DFT results

As2O5 (space group C2/c, no. 15) was studied in HSE06 hybrid DFT, where its calculated minimum vertical gap between the valence and conduction bands equals 4.07 eV. Sr2GeO3 (space group P-3, no. 147) was studied in r2SCAN meta-GGA, where its calculated minimum vertical gap between the valence and conduction bands equals 3.42 eV. Within HSE06 hybrid DFT, NaHF2 (space group R-3m, no. 166) is found to have a calculated minimum vertical gap between the valence and conduction bands of 9.22 eV. Within r2SCANh, Mg2WH8 (space group I-42m) is found to have a calculated minimum vertical gap between the valence and conduction bands of 3.69 eV, a density of 4.24 g cm⁻³ and an energy above the lowest-energy combination of other phases of -52 meV per atom. La3O4 (space group P6_3/mmc, no. 194) was studied in r2SCAN meta-GGA, where its calculated minimum vertical gap between the valence and conduction bands equals 0.41 eV. Within HSE06 hybrid DFT, MgAl2Se4 (space group Pnma, no. 62) is found to have a calculated minimum vertical gap between the valence and conduction bands of 3.13 eV. NaMnAs (space group P4/nmm, no. 129) was studied in r2SCAN meta-GGA, where its calculated minimum vertical gap between the valence and conduction bands equals 1.33 eV. Within HSE06 hybrid DFT, CrVSiO5 (space group C2/c, no. 15) is found to have a calculated minimum vertical gap between the valence and conduction bands of 3.42 eV. InAlB2O6 (space group C2/c, no. 15) was studied in r2SCAN meta-GGA, where its calculated minimum vertical gap between the valence and conduction bands equals 4.71 eV. Within HSE06 hybrid DFT, V2O5 (space group C2/c) is found to have a calculated minimum vertical gap between the valence and conduction bands of 2.98 eV. As measured, V2O5 (Pmmn) has a smallest direct gap of 2.3 eV (powder, diffuse reflectance). Si3PCl (space group Pmn21) was studied in HSE06 hybrid DFT, where its calculated minimum vertical gap between the valence and conduction bands equals 1.63 eV. Within r2SCAN meta-GGA, ZnGeO2 (space group R3m) is found to have a calculated minimum vertical gap between the valence and conduction bands of 2.02 eV. Within r2SCANh, MgBe2H6 (space group C2/c, no. 15) is found to have a calculated minimum vertical gap between the valence and conduction bands of 6.15 eV, a density of 1.03 g cm⁻³ and an energy above the lowest-energy combination of other phases of 17 meV per atom. Within r2SCAN+rVV10, ScTaS4 (space group P2_1/c, no. 14) (spin-unpolarized) is found to have a calculated minimum vertical gap between the valence and conduction bands of 0.72 eV. MgCo2O3 (space group Cmmm, no. 65) was studied in HSE06 hybrid DFT, where its calculated minimum vertical gap between the valence and conduction bands equals 4.02 eV and its density equals 5.55 g cm⁻³. K4CdP2 (space group R-3m) was studied in HSE06 hybrid DFT, where its calculated minimum vertical gap between the valence and conduction bands equals 1.57 eV and its calculated SOC-corrected band gap equals 1.48 eV. Within r2SCAN meta-GGA, BaAs2O6 (space group R3, no. 146) is found to have a calculated minimum vertical gap between the valence and conduction bands of 2.54 eV. Within HSE06 hybrid DFT, SrZr2N2S2 (space group R-3m, no. 166) is found to have a calculated minimum vertical gap between the valence and conduction bands of 2.86 eV and a calculated SOC-corrected band gap of 2.37 eV. BiAlO4 (space group I4_1md, no. 109) was studied in HSE06 hybrid DFT, where its calculated minimum vertical gap between the valence and conduction bands equals 1.32 eV. Within HSE06 hybrid DFT, Cs4Zn3CrO8 (space group P-4, no. 81) is found to have a calculated minimum vertical gap between the valence and conduction bands of 2.39 eV and a calculated SOC-corrected band gap of 2.28 eV. HoAgO2 (space group R-3m) was studied in HSE06 hybrid DFT (remark: 4f levels left out), where its calculated minimum vertical gap between the valence and conduction bands equals 4.34 eV. Within HSE06 hybrid DFT, KBiTc2O6 (space group R3) is found to have a calculated minimum vertical gap between the valence and conduction bands of 2.68 eV. TaSiN2H (space group P3m1, no. 156) was studied in HSE06 hybrid DFT, where its calculated minimum vertical gap between the valence and conduction bands equals 1.74 eV. Within HSE06 hybrid DFT, Ac2Ge3O9 (space group I23, no. 197) is found to have a calculated minimum vertical gap between the valence and conduction bands of 3.48 eV.